- Fe₄Co₂MnNi (Pmmm), superlattice period 1 + 1: SevenNet-l3i5 (machine-learned potential) (remark: doubtful: it relaxed to a cell whose proportions differ from the given one's by over 8%) energy of formation -0.06 eV per atom
- Ag₂AuSn (P3m1): TPSS energy of formation 0.04 eV per atom
- Nb6CoRh (P-4m2), 2 + 2 superlattice: SevenNet-0 (machine-learned potential) bulk modulus 201 GPa
- Ca₂Pt₂Zn (Immm): r2SCAN+SOC density of states within about 0.4 eV of the Fermi level 0.365 states/eV per atom
- Cr3Cu (Pm-3n): GGA-PBEsol density of states within about 0.4 eV of the Fermi level 1.133 states/eV per atom
- EuAgAs (P6₃/mmc): GGA-PBEsol (remark: doubtful) density of states within about 0.4 eV of the Fermi level 2.272 states/eV per atom
- titanium monoboride (Pnma): MACE-MPA-0 (machine-learned potential) volume 10.5 Å³ per atom [experiment: volume = 10.67 Å³/atom (diffraction)]
- zirconium orthogermanate (Cmmm): rigid-ion Morse (force field) shear modulus (Hill average) 135.2 GPa, Young's modulus (Hill average) 348.5 GPa, highest zone-centre vibration of the computed cell 956.4 cm⁻¹, Poisson's ratio (Hill average) 0.288, longitudinal speed of sound in a polycrystal 8.932 km/s, transverse speed of sound in a polycrystal 4.870 km/s
- Ta₃Ti₃WIr₅ (Cmm2), superlattice period 1 + 1: r2SCAN+SOC density of states within about 0.4 eV of the Fermi level 0.612 states/eV per atom
- W₂IrPt (P2/m), superlattice period 2 + 2: r²SCAN energy of formation -0.29 eV per atom
- MoWB₄ (R3̄m), superlattice period 2 + 2: r²SCAN energy of formation -0.39 eV per atom
- Zn₂Hg₄TeSSe₄ (Cm), superlattice period 2 + 2: SG4 volume 26.8 Å³ per atom
- Mg2RuAg (P4/mmm): HSE12s bulk modulus 100 GPa
- MnFeNi4GaSi (P4/mmm), 3 + 3 superlattice: r²SCAN (remark: doubtful: it relaxed to a cell whose proportions differ from the given one's by over 8%) net moment 1.04 μB per atom
- Cr₃Mo₃Ge₂ (R3̄), superlattice period 2 + 2: EV93 density of states within about 0.4 eV of the Fermi level 0.680 states/eV per atom
- NiPtCu₆ (P4/nmm), superlattice period 2 + 2: EAM (force field) shear modulus (Hill average) 57.63 GPa, Young's modulus (Hill average) 152.4 GPa, Poisson's ratio (Hill average) 0.322, longitudinal speed of sound in a polycrystal 4.414 km/s, transverse speed of sound in a polycrystal 2.260 km/s, elastic Debye temperature 332.2 K